Relaxed structures from a DFT study of interstitial Ta in Bi2Se3 (R-3m)

They can include metastable forms and reference structures, such as a clean host or a free molecule. Learned potentials proposed many of the starting structures, and made any amorphous part.

A periodic cell (Bi20Se30Ta, charge +5), relaxed in r2SCAN+rVV10 with forces of up to 0.33 eV/Å left:
51
Lattice="-10.3616 3.5894 0 -4.1447 -4.7858 -9.76 -6.217 -5.9823 9.76" pbc="T T T"
Bi -12.412 -2.608 -7.928
Bi -8.312 -2.43 -7.812
Se -14.46 -3.567 -6.253
Se -10.361 -3.599 -6.255
Se -6.186 -3.541 -6.304
Se -12.428 0.107 -6.216
Se -16.624 -4.808 -3.583
Se -12.445 -4.771 -3.567
Se -8.277 -4.805 -3.598
Se -14.534 -1.19 -3.517
Se -10.325 -1.194 -3.529
Se -6.225 -1.228 -3.495
Bi -6.294 -6.018 -2.054
Bi -14.553 -5.937 -2.083
Bi -12.453 -2.363 -2.069
Bi -18.681 -5.972 -1.968
Bi -10.379 -5.949 -2.005
Bi -8.312 -2.481 -2.027
Bi -4.363 -2.487 -1.792
Bi -10.08 1.063 -1.833
Se -8.289 -7.169 -0.063
Se -16.577 -7.18 -0.035
Se -12.432 -7.119 -0.007
Se -6.243 -3.625 0.005
Se -10.358 -3.549 0.008
Se -4.149 -0.023 0.005
Se -0.011 -0.009 -0.008
Se -14.435 -3.607 0.054
Se -12.501 -0.037 0.077
Se -8.232 -0.011 0.075
Bi -10.502 -8.472 1.647
Bi -16.483 -4.892 1.634
Bi -8.362 -4.616 1.704
Bi -12.609 -4.649 1.874
Bi -14.32 -1.052 1.873
Bi -10.341 -1.207 2.033
Bi -6.11 -1.231 2.041
Bi -2.03 -1.168 1.971
Se -14.542 -5.952 3.421
Se -12.466 -2.376 3.525
Se -8.271 -2.413 3.496
Se -10.236 -6.042 3.555
Se -6.354 -6.047 3.558
Se -4.068 -2.383 3.558
Ta -8.282 -7.202 4.345
Se -10.346 -3.578 6.233
Se -14.496 -3.66 6.284
Se -6.263 -3.565 6.269
Se -8.273 -7.201 6.722
Bi -12.332 -4.816 7.798
Bi -8.312 -4.536 7.961

A periodic cell (Bi38Se57Ta, charge +5), relaxed in r2SCAN+rVV10:
96
Lattice="-4.1447 9.5717 -9.76 -14.5063 3.5894 0 -4.1447 11.9646 9.76" pbc="T T T"
Se -18.629 13.175 -9.722
Bi -6.189 8.392 -7.792
Bi -12.471 11.934 -7.822
Bi -8.255 11.943 -7.756
Bi -16.568 11.979 -7.799
Se -4.12 7.199 -6.255
Se -12.43 14.342 -6.314
Se -16.563 14.365 -6.267
Se -8.297 14.354 -6.287
Se -14.495 10.769 -6.245
Se -10.353 10.812 -6.233
Se -6.175 10.779 -6.246
Se -10.376 5.973 -3.493
Se -6.236 5.987 -3.531
Se -16.562 9.588 -3.505
Se -12.434 9.611 -3.501
Se -8.303 9.589 -3.518
Se -4.13 9.576 -3.517
Se -14.497 13.179 -3.527
Se -10.377 13.208 -3.491
Se -6.204 13.161 -3.53
Se -16.547 16.775 -3.509
Se -12.461 16.792 -3.433
Se -8.252 16.784 -3.439
Bi -8.3 4.774 -2
Bi -4.148 4.829 -2.027
Bi -10.372 8.37 -1.987
Bi -6.222 8.403 -2.014
Bi -16.563 11.949 -1.973
Bi -12.443 11.99 -1.983
Bi -8.29 11.979 -2.003
Bi -18.673 15.537 -1.993
Bi -14.555 15.547 -2.037
Bi -6.18 15.538 -1.988
Bi -10.342 15.603 -1.956
Bi -16.62 19.201 -1.97
Bi -12.419 4.803 -1.882
Bi -14.46 8.446 -1.905
Bi -12.59 19.047 -1.677
Bi -8.037 19.055 -1.699
Se -6.206 10.787 -0.064
Se -10.341 3.578 -0.007
Se -2.072 3.668 0.022
Se -12.428 7.202 -0.007
Se -8.292 7.195 -0.025
Se -4.128 7.194 -0.021
Se -14.518 10.811 0.003
Se -10.359 10.781 -0.023
Se -16.568 14.374 0.017
Se -8.283 14.39 -0.019
Se -18.631 17.945 0.014
Se -10.394 17.949 0.04
Se -20.654 21.501 0.026
Se -16.547 21.532 0.007
Se -12.447 21.534 0.04
Se -6.198 3.653 0.054
Se -12.382 14.367 0.079
Se -14.574 17.903 0.103
Bi -8.466 9.475 1.638
Bi -4.028 9.498 1.595
Bi -6.227 13.356 1.619
Bi -6.235 5.758 1.822
Bi -10.557 13.259 1.816
Bi -10.396 5.954 1.907
Bi -12.496 9.57 1.912
Bi -16.395 16.844 1.942
Bi -14.487 5.991 1.958
Bi -16.559 9.61 1.992
Bi -14.525 13.16 1.96
Bi -12.372 16.808 2.044
Bi -8.293 16.793 1.972
Bi -18.575 20.349 2.008
Bi -14.452 20.43 2.011
Se -10.363 8.381 3.392
Se -6.205 15.546 3.423
Se -14.495 8.394 3.505
Se -6.222 8.525 3.517
Se -8.16 11.891 3.524
Se -16.624 11.995 3.455
Se -12.437 11.987 3.463
Se -18.771 15.503 3.517
Se -10.339 15.545 3.506
Se -14.495 15.57 3.523
Se -16.533 19.153 3.537
Se -12.403 19.196 3.542
Ta -6.209 10.775 4.33
Se -14.486 10.792 6.257
Se -10.342 10.773 6.333
Se -12.393 14.357 6.274
Se -8.249 14.376 6.335
Se -16.572 14.338 6.355
Se -18.666 17.985 6.354
Se -6.26 10.753 6.716
Bi -10.329 13.127 7.846
Bi -14.427 13.199 7.856
Bi -6.167 13.437 8.061

A periodic cell (Bi20Se30Ta, charge +5), relaxed in HSE06:
51
Lattice="-10.3616 3.5894 0 -4.1447 -4.7858 -9.76 -6.217 -5.9823 9.76" pbc="T T T"
Bi -12.508 -2.508 -7.885
Bi -8.431 -2.286 -7.876
Se -5.986 -3.434 -6.373
Se -14.458 -3.669 -6.265
Se -10.389 -3.533 -6.319
Se -12.634 0.155 -6.341
Ta -4.145 -2.39 -4.885
Se -16.639 -4.761 -3.537
Se -8.331 -4.775 -3.528
Se -12.437 -4.733 -3.513
Se -6.009 -1.354 -3.426
Se -10.291 -1.266 -3.448
Se -14.472 -0.96 -3.446
Bi -18.716 -5.986 -2.025
Bi -10.432 -6.006 -2.026
Bi -6.358 -5.977 -2.035
Bi -14.558 -5.895 -2.025
Bi -8.32 -2.525 -1.875
Bi -12.284 -2.426 -1.921
Bi -10.212 1.088 -1.893
Bi -4.136 -2.384 -1.457
Se -12.483 -7.19 -0.137
Se -8.202 -7.119 -0.125
Se -10.368 -3.591 -0.118
Se -10.387 3.534 -0.08
Se -16.542 -7.222 -0.025
Se -8.318 0.042 0.017
Se -6.296 -3.651 0.117
Se -14.492 -3.59 0.111
Se -12.377 0.009 0.13
Se -4.111 0.054 0.073
Bi -10.36 -8.387 1.447
Bi -12.579 -4.754 1.912
Bi -16.544 -4.656 1.872
Bi -8.137 -4.79 2.025
Bi -10.302 -1.285 2.018
Bi -1.982 -1.306 1.96
Bi -14.428 -1.175 2.019
Bi -6.144 -1.193 2.016
Se -10.386 -6.22 3.439
Se -14.57 -5.914 3.441
Se -6.167 -5.993 3.522
Se -12.423 -2.447 3.505
Se -8.22 -2.418 3.529
Se -4.088 -2.348 3.527
Se -6.266 -3.636 6.225
Se -14.471 -3.646 6.311
Se -10.402 -3.511 6.258
Se -8.513 -7.337 6.366
Bi -8.373 -4.679 7.792
Bi -12.354 -4.67 7.88

A periodic cell (Bi20Se30Ta, charge +3, net moment 2 μB), relaxed in HSE06:
51
Lattice="-10.3616 3.5894 0 -4.1447 -4.7858 -9.76 -6.217 -5.9823 9.76" pbc="T T T"
Bi -12.485 -2.423 -7.858
Bi -8.381 -2.273 -7.844
Se -6.023 -3.436 -6.384
Se -12.595 0.155 -6.376
Se -14.454 -3.624 -6.277
Se -10.378 -3.516 -6.309
Ta -4.147 -2.375 -4.892
Se -16.619 -4.732 -3.528
Se -12.45 -4.727 -3.497
Se -8.321 -4.747 -3.506
Se -10.297 -1.266 -3.467
Se -6.048 -1.315 -3.395
Se -14.458 -0.966 -3.436
Bi -18.683 -5.972 -2.023
Bi -10.411 -5.971 -2.001
Bi -14.556 -5.893 -2.003
Bi -6.307 -5.922 -2.022
Bi -8.293 -2.458 -1.869
Bi -12.32 -2.384 -1.938
Bi -10.264 1.118 -1.934
Bi -4.144 -2.354 -1.503
Se -12.487 -7.156 -0.122
Se -8.217 -7.093 -0.127
Se -10.371 -3.578 -0.086
Se -16.544 -7.187 -0.008
Se -8.317 0.047 -0.006
Se -14.493 -3.564 0.073
Se -6.285 -3.641 0.113
Se -12.371 0.015 0.107
Se -4.115 0.091 0.092
Bi -10.352 -8.376 1.487
Bi -12.543 -4.759 1.923
Bi -16.567 -4.682 1.856
Bi -8.187 -4.808 2.008
Bi -14.444 -1.171 1.985
Bi -10.305 -1.247 1.988
Bi -6.175 -1.166 2.003
Bi -1.979 -1.248 1.954
Se -10.406 -6.174 3.421
Se -6.174 -5.981 3.492
Se -14.567 -5.875 3.454
Se -12.41 -2.415 3.483
Se -8.238 -2.408 3.51
Se -4.101 -2.328 3.49
Se -14.483 -3.626 6.292
Se -6.252 -3.616 6.253
Se -10.405 -3.517 6.262
Se -8.48 -7.297 6.371
Bi -12.376 -4.715 7.844
Bi -8.374 -4.7 7.788
Se -16.596 -2.443 9.651

A periodic cell (Bi20Se30Ta, charge +2, net moment 3 μB), relaxed in HSE06:
51
Lattice="-10.3616 3.5894 0 -4.1447 -4.7858 -9.76 -6.217 -5.9823 9.76" pbc="T T T"
Bi -12.483 -2.408 -7.861
Bi -8.362 -2.29 -7.86
Se -6.043 -3.453 -6.382
Se -14.455 -3.601 -6.282
Se -10.37 -3.515 -6.329
Se -12.562 0.148 -6.33
Ta -4.142 -2.374 -4.888
Se -16.619 -4.729 -3.511
Se -12.431 -4.732 -3.488
Se -8.314 -4.743 -3.489
Se -10.298 -1.254 -3.455
Se -6.082 -1.307 -3.444
Se -14.45 -0.998 -3.441
Bi -18.686 -5.968 -2.007
Bi -10.408 -5.969 -1.99
Bi -14.543 -5.904 -2.006
Bi -6.295 -5.924 -2.013
Bi -12.331 -2.367 -1.932
Bi -8.276 -2.447 -1.866
Bi -10.281 1.131 -1.915
Bi -4.145 -2.372 -1.56
Se -12.478 -7.154 -0.115
Se -8.213 -7.102 -0.121
Se -10.365 -3.561 -0.068
Se -16.535 -7.196 -0.026
Se -8.325 0.055 0.012
Se -14.495 -3.579 0.053
Se -6.286 -3.629 0.106
Se -12.382 0.013 0.099
Se -4.12 0.073 0.08
Bi -10.354 -8.357 1.545
Bi -12.529 -4.774 1.917
Bi -16.584 -4.693 1.852
Bi -8.203 -4.807 1.998
Bi -14.451 -1.171 1.975
Bi -10.318 -1.236 1.99
Bi -6.173 -1.173 1.99
Bi -1.988 -1.226 1.962
Se -10.409 -6.143 3.426
Se -14.563 -5.886 3.44
Se -6.183 -5.987 3.473
Se -12.43 -2.409 3.473
Se -8.24 -2.411 3.494
Se -4.109 -2.34 3.48
Se -14.49 -3.626 6.314
Se -6.246 -3.604 6.266
Se -10.404 -3.539 6.267
Se -8.456 -7.279 6.367
Bi -12.377 -4.733 7.846
Bi -8.367 -4.72 7.782
Se -16.595 -2.427 9.665

A periodic cell (Bi20Se30Ta, charge +2, net moment 1 μB), relaxed in HSE06:
51
Lattice="-10.3616 3.5894 0 -4.1447 -4.7858 -9.76 -6.217 -5.9823 9.76" pbc="T T T"
Bi -12.48 -2.426 -7.869
Bi -8.383 -2.273 -7.862
Se -6.02 -3.435 -6.404
Se -12.576 0.147 -6.37
Se -14.454 -3.617 -6.292
Se -10.37 -3.514 -6.319
Ta -4.143 -2.375 -4.889
Se -16.602 -4.733 -3.503
Se -12.436 -4.728 -3.48
Se -8.301 -4.744 -3.49
Se -10.301 -1.259 -3.47
Se -6.068 -1.306 -3.403
Se -14.452 -0.966 -3.429
Bi -18.681 -5.973 -2.013
Bi -10.406 -5.977 -1.989
Bi -14.551 -5.899 -1.991
Bi -6.296 -5.923 -2.004
Bi -8.29 -2.452 -1.871
Bi -12.311 -2.377 -1.933
Bi -10.261 1.117 -1.916
Bi -4.153 -2.349 -1.512
Se -12.469 -7.16 -0.116
Se -8.196 -7.09 -0.129
Se -10.374 -3.565 -0.096
Se -16.532 -7.195 -0.014
Se -8.328 0.055 -0.002
Se -14.488 -3.577 0.081
Se -6.304 -3.642 0.114
Se -12.39 0.019 0.102
Se -4.117 0.096 0.086
Bi -10.346 -8.38 1.496
Bi -12.55 -4.764 1.918
Bi -16.571 -4.688 1.857
Bi -1.985 -1.246 1.941
Bi -8.202 -4.806 1.99
Bi -14.453 -1.163 1.973
Bi -10.309 -1.242 1.976
Bi -6.178 -1.167 1.996
Se -10.41 -6.176 3.416
Se -6.198 -5.986 3.476
Se -14.56 -5.882 3.456
Se -12.424 -2.413 3.465
Se -8.256 -2.408 3.487
Se -4.114 -2.33 3.47
Se -14.491 -3.627 6.303
Se -6.238 -3.613 6.274
Se -10.406 -3.525 6.277
Se -8.48 -7.296 6.389
Bi -8.368 -4.699 7.802
Bi -12.381 -4.714 7.854
Se -16.597 -2.45 9.657

A periodic cell (Bi20Se30Ta, charge +4, net moment 1 μB), relaxed in HSE06 with forces of up to 0.10 eV/Å left:
51
Lattice="-10.3616 3.5894 0 -4.1447 -4.7858 -9.76 -6.217 -5.9823 9.76" pbc="T T T"
Bi -8.412 -2.288 -7.871
Bi -12.499 -2.472 -7.85
Se -5.987 -3.438 -6.372
Se -12.621 0.155 -6.373
Se -14.464 -3.664 -6.268
Se -10.379 -3.538 -6.314
Ta -4.144 -2.4 -4.884
Se -8.328 -4.763 -3.524
Se -16.633 -4.749 -3.537
Se -12.437 -4.736 -3.516
Se -6.02 -1.354 -3.397
Se -10.281 -1.275 -3.448
Se -14.446 -0.987 -3.438
Bi -18.7 -5.977 -2.024
Bi -10.416 -5.984 -2.016
Bi -14.552 -5.895 -2.018
Bi -6.325 -5.945 -2.032
Bi -8.3 -2.507 -1.86
Bi -12.3 -2.416 -1.941
Bi -10.228 1.098 -1.893
Bi -4.144 -2.395 -1.47
Se -12.494 -7.178 -0.142
Se -8.205 -7.105 -0.13
Se -10.364 -3.6 -0.094
Se -10.378 3.532 -0.088
Se -16.537 -7.216 -0.01
Se -8.319 0.034 0.006
Se -6.289 -3.662 0.126
Se -14.495 -3.582 0.089
Se -12.364 -0.003 0.135
Se -4.12 0.051 0.08
Bi -10.355 -8.363 1.473
Bi -12.551 -4.768 1.928
Bi -16.561 -4.671 1.85
Bi -8.174 -4.821 2.026
Bi -10.302 -1.292 2.012
Bi -1.979 -1.292 1.95
Bi -14.447 -1.195 2.01
Bi -6.157 -1.201 2.015
Se -10.406 -6.19 3.429
Se -14.575 -5.907 3.435
Se -6.172 -6.005 3.514
Se -12.421 -2.447 3.504
Se -8.222 -2.431 3.529
Se -4.089 -2.35 3.506
Se -6.266 -3.634 6.248
Se -14.475 -3.64 6.304
Se -10.398 -3.519 6.257
Se -8.513 -7.332 6.362
Bi -12.358 -4.707 7.847
Bi -8.38 -4.697 7.802

A periodic cell (Bi20Se30Ta, charge +1), relaxed in HSE06:
51
Lattice="-10.3616 3.5894 0 -4.1447 -4.7858 -9.76 -6.217 -5.9823 9.76" pbc="T T T"
Bi -8.386 -2.311 -7.865
Bi -12.452 -2.416 -7.838
Se -5.989 -3.464 -6.405
Se -14.465 -3.616 -6.307
Se -10.352 -3.541 -6.302
Se -12.546 0.187 -6.268
Ta -4.125 -2.39 -4.872
Se -16.568 -4.757 -3.485
Se -12.422 -4.759 -3.474
Se -8.287 -4.762 -3.469
Se -6.078 -1.402 -3.506
Se -10.291 -1.266 -3.464
Se -14.409 -0.985 -3.49
Bi -18.665 -5.995 -2.015
Bi -10.383 -5.987 -1.98
Bi -14.541 -5.928 -1.981
Bi -6.271 -5.922 -1.981
Bi -12.312 -2.393 -1.952
Bi -10.253 1.103 -1.897
Bi -8.26 -2.446 -1.846
Bi -4.199 -2.398 -1.547
Se -12.442 -7.204 -0.093
Se -8.162 -7.075 -0.126
Se -10.374 -3.572 -0.078
Se -10.361 3.54 -0.079
Se -16.529 -7.243 -0.016
Se -8.337 0.066 0.005
Se -6.33 -3.683 0.124
Se -14.477 -3.604 0.063
Se -12.412 0.016 0.077
Se -4.146 0.048 0.081
Bi -10.303 -8.37 1.539
Bi -16.605 -4.744 1.843
Bi -12.554 -4.785 1.943
Bi -1.99 -1.258 1.913
Bi -8.233 -4.84 1.982
Bi -14.48 -1.198 1.969
Bi -10.322 -1.25 1.973
Bi -6.198 -1.187 2.024
Se -10.462 -6.21 3.47
Se -6.208 -6.006 3.457
Se -14.564 -5.911 3.461
Se -12.442 -2.428 3.467
Se -8.294 -2.418 3.489
Se -4.12 -2.356 3.457
Se -14.505 -3.627 6.3
Se -10.406 -3.563 6.297
Se -6.243 -3.632 6.298
Se -8.495 -7.291 6.362
Bi -12.411 -4.764 7.831
Bi -8.375 -4.719 7.841

A periodic cell (Bi20Se30Ta, charge +1, net moment 2 μB), relaxed in HSE06:
51
Lattice="-10.3616 3.5894 0 -4.1447 -4.7858 -9.76 -6.217 -5.9823 9.76" pbc="T T T"
Bi -12.465 -2.43 -7.873
Bi -8.371 -2.31 -7.878
Se -6.027 -3.472 -6.416
Se -14.449 -3.613 -6.295
Se -10.359 -3.529 -6.327
Se -12.543 0.13 -6.318
Ta -4.134 -2.391 -4.883
Se -8.286 -4.752 -3.476
Se -16.599 -4.749 -3.49
Se -12.411 -4.748 -3.474
Se -10.3 -1.268 -3.452
Se -6.092 -1.332 -3.458
Se -14.444 -1.007 -3.424
Bi -18.683 -5.988 -2.01
Bi -10.397 -5.992 -1.981
Bi -14.54 -5.923 -1.998
Bi -6.285 -5.944 -1.987
Bi -12.325 -2.383 -1.93
Bi -10.274 1.107 -1.885
Bi -8.277 -2.461 -1.85
Bi -4.156 -2.389 -1.547
Se -12.459 -7.179 -0.107
Se -8.185 -7.113 -0.123
Se -10.366 -3.565 -0.075
Se -10.38 3.527 -0.086
Se -16.52 -7.227 -0.036
Se -8.343 0.046 0.028
Se -14.488 -3.612 0.064
Se -6.309 -3.648 0.117
Se -12.399 -0.005 0.1
Se -4.122 0.06 0.081
Bi -10.345 -8.38 1.539
Bi -16.587 -4.724 1.844
Bi -12.54 -4.795 1.923
Bi -1.99 -1.254 1.948
Bi -8.216 -4.826 1.982
Bi -10.323 -1.255 1.99
Bi -14.467 -1.191 1.974
Bi -6.177 -1.191 2.01
Se -10.41 -6.172 3.413
Se -14.557 -5.913 3.445
Se -6.212 -6.018 3.469
Se -12.452 -2.432 3.465
Se -8.262 -2.431 3.485
Se -4.125 -2.365 3.472
Se -14.5 -3.647 6.323
Se -10.416 -3.564 6.285
Se -6.231 -3.621 6.282
Se -8.47 -7.298 6.403
Bi -8.368 -4.729 7.802
Bi -12.395 -4.75 7.863

A periodic cell (Bi20Se30Ta, charge +5), relaxed in DD-RSH-CAM:
51
Lattice="-10.3616 3.5894 0 -4.1447 -4.7858 -9.76 -6.217 -5.9823 9.76" pbc="T T T"
Bi -12.505 -2.503 -7.881
Bi -8.426 -2.284 -7.869
Se -5.991 -3.435 -6.367
Se -14.456 -3.665 -6.251
Se -10.388 -3.531 -6.304
Se -12.632 0.154 -6.338
Ta -4.145 -2.391 -4.885
Se -16.64 -4.761 -3.554
Se -8.33 -4.773 -3.544
Se -12.438 -4.734 -3.529
Se -10.292 -1.267 -3.464
Se -14.469 -0.965 -3.451
Se -6.012 -1.353 -3.429
Bi -18.715 -5.986 -2.032
Bi -10.43 -6.004 -2.034
Bi -6.354 -5.974 -2.042
Bi -14.559 -5.896 -2.032
Bi -8.319 -2.52 -1.878
Bi -12.288 -2.425 -1.925
Bi -10.217 1.087 -1.899
Bi -4.136 -2.387 -1.451
Se -12.487 -7.184 -0.14
Se -8.201 -7.119 -0.127
Se -10.368 -3.596 -0.115
Se -10.387 3.531 -0.084
Se -16.546 -7.217 -0.026
Se -8.315 0.037 0.019
Se -6.297 -3.651 0.119
Se -14.492 -3.585 0.108
Se -12.373 0.003 0.133
Se -4.111 0.057 0.077
Bi -10.36 -8.384 1.442
Bi -12.574 -4.755 1.916
Bi -16.544 -4.66 1.875
Bi -8.142 -4.793 2.032
Bi -10.301 -1.285 2.025
Bi -1.981 -1.302 1.967
Bi -14.43 -1.176 2.027
Bi -6.146 -1.193 2.024
Se -10.389 -6.215 3.444
Se -6.168 -5.996 3.537
Se -14.568 -5.913 3.457
Se -12.422 -2.446 3.521
Se -8.219 -2.419 3.546
Se -4.085 -2.345 3.544
Se -6.269 -3.639 6.208
Se -10.405 -3.515 6.244
Se -14.472 -3.649 6.296
Se -8.508 -7.336 6.36
Bi -8.373 -4.683 7.784
Bi -12.356 -4.676 7.876

A periodic cell (Bi20Se30Ta, charge +3, net moment 2 μB), relaxed in DD-RSH-CAM:
51
Lattice="-10.3616 3.5894 0 -4.1447 -4.7858 -9.76 -6.217 -5.9823 9.76" pbc="T T T"
Bi -12.483 -2.422 -7.856
Bi -8.383 -2.272 -7.842
Se -6.031 -3.437 -6.379
Se -12.588 0.155 -6.368
Se -14.453 -3.621 -6.264
Se -10.376 -3.515 -6.293
Ta -4.147 -2.375 -4.892
Se -16.618 -4.733 -3.545
Se -12.451 -4.729 -3.512
Se -8.321 -4.747 -3.519
Se -10.297 -1.267 -3.482
Se -6.056 -1.315 -3.404
Se -14.456 -0.973 -3.441
Bi -18.683 -5.972 -2.029
Bi -10.41 -5.973 -2.006
Bi -14.556 -5.894 -2.008
Bi -6.308 -5.923 -2.026
Bi -8.293 -2.455 -1.87
Bi -12.32 -2.385 -1.941
Bi -10.262 1.117 -1.936
Bi -4.146 -2.353 -1.503
Se -12.487 -7.153 -0.121
Se -8.217 -7.093 -0.127
Se -10.371 -3.581 -0.086
Se -16.547 -7.183 -0.01
Se -8.314 0.043 -0.004
Se -14.493 -3.561 0.073
Se -6.285 -3.641 0.112
Se -12.371 0.012 0.106
Se -4.116 0.092 0.093
Bi -10.35 -8.377 1.487
Bi -12.542 -4.757 1.927
Bi -16.566 -4.685 1.857
Bi -8.187 -4.807 2.012
Bi -14.445 -1.168 1.991
Bi -10.304 -1.246 1.993
Bi -6.175 -1.166 2.009
Bi -1.981 -1.249 1.957
Se -10.408 -6.166 3.427
Se -6.173 -5.982 3.505
Se -14.567 -5.874 3.468
Se -12.409 -2.413 3.498
Se -8.238 -2.406 3.527
Se -4.101 -2.325 3.508
Se -6.252 -3.618 6.235
Se -10.406 -3.52 6.249
Se -14.484 -3.627 6.276
Se -8.473 -7.296 6.366
Bi -12.378 -4.716 7.842
Bi -8.372 -4.699 7.786
Se -16.595 -2.444 9.65

A periodic cell (Bi20Se30Ta, charge +2, net moment 3 μB), relaxed in DD-RSH-CAM:
51
Lattice="-10.3616 3.5894 0 -4.1447 -4.7858 -9.76 -6.217 -5.9823 9.76" pbc="T T T"
Bi -12.48 -2.408 -7.857
Bi -8.363 -2.289 -7.857
Se -6.052 -3.455 -6.377
Se -14.453 -3.6 -6.264
Se -10.367 -3.515 -6.311
Se -12.554 0.146 -6.32
Ta -4.142 -2.374 -4.888
Se -16.62 -4.73 -3.53
Se -12.432 -4.734 -3.507
Se -8.315 -4.743 -3.503
Se -10.299 -1.255 -3.47
Se -6.09 -1.305 -3.454
Se -14.449 -1.008 -3.451
Bi -18.685 -5.969 -2.012
Bi -10.408 -5.969 -1.996
Bi -14.543 -5.905 -2.012
Bi -6.295 -5.924 -2.017
Bi -12.333 -2.368 -1.936
Bi -8.277 -2.445 -1.869
Bi -10.28 1.13 -1.919
Bi -4.144 -2.374 -1.565
Se -12.48 -7.152 -0.116
Se -8.215 -7.103 -0.121
Se -10.366 -3.564 -0.067
Se -16.536 -7.193 -0.028
Se -8.324 0.052 0.013
Se -14.495 -3.577 0.053
Se -6.285 -3.628 0.106
Se -12.38 0.01 0.1
Se -4.122 0.073 0.08
Bi -10.355 -8.355 1.549
Bi -12.527 -4.773 1.921
Bi -16.584 -4.695 1.855
Bi -8.203 -4.806 2.002
Bi -14.451 -1.17 1.981
Bi -10.318 -1.235 1.997
Bi -6.174 -1.172 1.996
Bi -1.988 -1.227 1.967
Se -10.41 -6.132 3.435
Se -6.182 -5.987 3.488
Se -14.563 -5.886 3.455
Se -12.428 -2.408 3.492
Se -8.239 -2.41 3.513
Se -4.109 -2.338 3.498
Se -6.246 -3.607 6.247
Se -10.407 -3.541 6.249
Se -14.493 -3.626 6.296
Se -8.447 -7.277 6.362
Bi -12.38 -4.733 7.842
Bi -8.367 -4.719 7.777
Se -16.594 -2.427 9.664

A periodic cell (Bi20Se30Ta, charge +2, net moment 1 μB), relaxed in DD-RSH-CAM:
51
Lattice="-10.3616 3.5894 0 -4.1447 -4.7858 -9.76 -6.217 -5.9823 9.76" pbc="T T T"
Bi -12.482 -2.408 -7.862
Bi -8.378 -2.285 -7.857
Se -6.038 -3.451 -6.379
Se -14.46 -3.611 -6.282
Se -10.37 -3.507 -6.307
Se -12.534 0.15 -6.304
Ta -4.145 -2.376 -4.892
Se -16.592 -4.744 -3.517
Se -12.425 -4.733 -3.501
Se -8.296 -4.747 -3.505
Se -10.297 -1.253 -3.473
Se -6.111 -1.308 -3.465
Se -14.439 -0.984 -3.455
Bi -18.679 -5.98 -2.021
Bi -10.395 -5.971 -1.994
Bi -14.539 -5.903 -1.998
Bi -6.298 -5.928 -2.005
Bi -12.315 -2.385 -1.936
Bi -8.287 -2.445 -1.868
Bi -10.268 1.129 -1.921
Bi -4.171 -2.337 -1.549
Se -12.447 -7.168 -0.101
Se -8.2 -7.093 -0.123
Se -10.377 -3.567 -0.085
Se -16.535 -7.199 -0.016
Se -8.323 0.058 0.002
Se -14.486 -3.574 0.071
Se -6.302 -3.641 0.11
Se -12.413 0.026 0.088
Se -4.122 0.085 0.085
Bi -10.327 -8.393 1.532
Bi -12.546 -4.755 1.919
Bi -16.576 -4.693 1.855
Bi -1.992 -1.245 1.933
Bi -8.2 -4.801 1.991
Bi -14.464 -1.169 1.979
Bi -10.319 -1.238 1.982
Bi -6.18 -1.16 2.003
Se -10.424 -6.157 3.442
Se -6.203 -5.983 3.492
Se -14.564 -5.889 3.456
Se -12.434 -2.408 3.485
Se -8.266 -2.396 3.501
Se -4.107 -2.333 3.485
Se -14.49 -3.635 6.29
Se -6.243 -3.61 6.258
Se -10.398 -3.53 6.266
Se -8.464 -7.281 6.368
Bi -12.378 -4.732 7.847
Bi -8.36 -4.702 7.808
Se -16.59 -2.44 9.657

A periodic cell (Bi20Se30Ta, charge +4, net moment 1 μB), relaxed in DD-RSH-CAM:
51
Lattice="-10.3616 3.5894 0 -4.1447 -4.7858 -9.76 -6.217 -5.9823 9.76" pbc="T T T"
Bi -8.411 -2.287 -7.868
Bi -12.496 -2.471 -7.848
Se -5.993 -3.44 -6.373
Se -12.618 0.155 -6.373
Se -14.463 -3.661 -6.255
Se -10.377 -3.538 -6.298
Ta -4.144 -2.4 -4.883
Se -16.633 -4.751 -3.552
Se -8.329 -4.762 -3.537
Se -12.438 -4.739 -3.531
Se -10.282 -1.276 -3.462
Se -6.023 -1.353 -3.397
Se -14.444 -0.992 -3.44
Bi -18.7 -5.977 -2.029
Bi -10.415 -5.986 -2.021
Bi -14.552 -5.895 -2.023
Bi -6.324 -5.946 -2.036
Bi -8.3 -2.504 -1.862
Bi -12.301 -2.417 -1.944
Bi -10.229 1.097 -1.895
Bi -4.144 -2.397 -1.464
Se -12.496 -7.173 -0.144
Se -8.204 -7.106 -0.13
Se -10.365 -3.603 -0.094
Se -10.377 3.53 -0.09
Se -16.541 -7.211 -0.013
Se -8.316 0.029 0.008
Se -6.291 -3.662 0.127
Se -14.495 -3.578 0.09
Se -12.361 -0.008 0.137
Se -4.121 0.054 0.082
Bi -10.356 -8.361 1.466
Bi -12.55 -4.767 1.93
Bi -16.561 -4.675 1.852
Bi -8.175 -4.82 2.03
Bi -10.302 -1.291 2.018
Bi -1.98 -1.292 1.952
Bi -14.448 -1.192 2.015
Bi -6.157 -1.201 2.02
Se -10.408 -6.186 3.431
Se -14.574 -5.907 3.449
Se -6.171 -6.006 3.527
Se -12.421 -2.445 3.518
Se -8.221 -2.429 3.545
Se -4.086 -2.347 3.524
Se -6.268 -3.637 6.229
Se -10.398 -3.523 6.245
Se -14.477 -3.639 6.289
Se -8.507 -7.33 6.364
Bi -12.361 -4.709 7.845
Bi -8.378 -4.697 7.8
